Calculated properties

tetragonal CuLaOSe (#129), -1.6% biaxial strain in the (001) plane / MACE-MPA-0+D3(BJ) (machine-learned potential) / volume per atom 17.4 Å³/atom [measured: unstrained CuLaOSe (P4/nmm): volume 18.19 Å³/atom (diffraction)]
tetragonal PtSi4 (#125), -1.5% uniaxial strain along [100] / GGA-PBE / volume per atom 15.2 Å³/atom
monoclinic PdNiSi2 (#11) / MACE-MPA-0 (machine-learned potential) / volume per atom 13.4 Å³/atom
rhombohedral ordered CdS0.75Te0.25 (#166) / r2SCAN meta-GGA (remark: doubtful) / volume per atom 22.1 Å³/atom
4H-Ge, -1.5% biaxial strain in the (0001) plane / GGA-PBEsol / volume per atom 22.6 Å³/atom [measured: unstrained Ge (Fd-3m): volume 22.64 Å³/atom (298 K, diffraction)]
orthorhombic NiCo3RuSi10 (#44) / GGA-PBEsol / volume per atom 13.0 Å³/atom
scheelite NbLuO4 (#88), at 5 GPa / PET-OMat-S (machine-learned potential) / volume per atom 11.7 Å³/atom
rhombohedral ordered Mg0.5Cd0.5S (#166), at 12 GPa / PET-OMAD-S (machine-learned potential) / volume per atom 16.5 Å³/atom
In2NP (Pmn21) / GGA-PBEsol / volume per atom 19.8 Å³/atom
Li2TaVO6 (R3) / PET-OMat-S (machine-learned potential) / volume per atom 10.3 Å³/atom
rhombohedral AlScO3 (#161), -1% uniaxial strain along [1-100] / rigid-ion Morse (force field) / volume per atom 10.0 Å³/atom [measured: unstrained AlScO3 (Pnma): volume 9.30 Å³/atom (293 K, diffraction)]
trigonal AlIn2Sb3 (#156) / r2SCAN meta-GGA / volume per atom 33.2 Å³/atom